DFT results

Hg3MgSSe2Te (space group #8), -1.2% biaxial strain in the (100) plane / r2SCAN (remark: without LO-TO splitting) / maximum zone-center phonon frequency (no LO-TO splitting) 340 cm⁻¹
SnNiSc (space group #216) / rev-vdW-DF2 / V/N 19 Å3/atom; vs experiment: SnNiSc (Pnma): volume = 18.03 Å³/atom (diffraction)
InAl4AsSb4 (space group R3m), +1.5% uniaxial strain along [11-20] / r2SCAN / V/N 29 Å3/atom
AgRh2Zr (space group #123) / PET-OMat-S (machine-learned potential) / heat of formation -0.5 eV atom⁻¹
CoSrF6 (space group #166), +2.25% uniaxial strain along [1-100], other dimensions held / PBEsol (remark: doubtful; without LO-TO splitting) / maximum zone-center phonon frequency (no LO-TO splitting) 610 cm⁻¹
Tl2RbKO2 (space group #8), -2.4% biaxial strain in the (010) plane / r²SCAN+D3(BJ) / strain energy per atom 4.859 meV per atom / mean in-plane stress σ∥ (positive = tensile) -1.389 GPa
TaNb2HfC4 (space group #10) / r2SCAN / V/N 11 Å3/atom
Ba2CaGeTe4 (space group P2/m) / r2SCAN / theoretical E_gap 2.0 eV
Ni2PtCoGeSi (space group #99) / LDA / average DOS within approximately ±0.4 eV of the Fermi level 0.680 states/eV per atom
Zr2HfC3 (space group #156), -0.8% biaxial strain in the (0001) plane / HSE06 / V/N 16 Å3/atom
Au4TiSc3 (space group #123) / AM05 (remark: doubtful: it includes the strain energy of another functional's geometry) / heat of formation -0.7 eV atom⁻¹
Al2Ga4BSb7 (space group #160) / PBEsol / V/N 27 Å3/atom
AlAuNb (space group #194) / SevenNet-l3i5 (machine-learned potential) / V/N 17 Å3/atom
In4As2NP (space group #8), at 0.5 GPa / PBEsol / lowest optical phonon frequency at Γ (imaginary shown as negative) 30.35 cm⁻¹
Tl2O2ClI (space group #25), +3.6% biaxial strain in the (001) plane, other dimensions held / HLE17 (remark: doubtful: the gap is so narrow that the bands may be crossed or inverted) / theoretical E_gap 0.1 eV
Sn2NaCsSb2 (space group #164) / WC / V/N 35 Å3/atom
CaNaSb (space group #216) / PET-OMat-S (machine-learned potential) / heat of formation -0.8 eV atom⁻¹
In2Al3As3Bi2 (space group #160), on the lattice of In2Al3As3Sb2 / r2SCAN / theoretical E_gap 0.0 eV
ordered Hf0.5Ti0.5Te2 (space group #10) / optB88-vdW / V/N 30 Å3/atom
Sr4P2BrI (space group #166) / r2SCAN / average electron effective mass 0.45 mₑ
Sc2OSeF2 (space group #166) / r²SCAN+rVV10 / V/N 13 Å3/atom
Zn2Hg2Se3Te (space group #115) / PBEsol / GH 16.93 GPa / aggregate Young's modulus Y (VRH) 46.03 GPa / elastic stiffness constant C11 82.88 GPa / elastic stiffness constant C12 33.49 GPa / elastic stiffness constant C13 46.91 GPa / elastic stiffness constant C33 69.93 GPa
Rh2ZrHfP2 (space group #160) / r2SCAN / theoretical smallest direct gap 1.719 eV
Ta2Nb (space group #227) / PBEsol / lowest optical phonon frequency at Γ (imaginary shown as negative) 81.29 cm⁻¹ / electron-phonon coupling strength λ 0.630 / electronic mean free path at T = 300 K 2.096 nm